Benchmark for C26H28N4O2 (P21/c)

Volume. Calculations give 9.007 Å³/atom with PET-OMat-S+D3(BJ) (machine-learned potential), 8.867 Å³/atom with rVV10 and 8.833 Å³/atom with r²SCAN+D3(BJ). Experiment gives 9.32 Å³/atom (243 K, diffraction).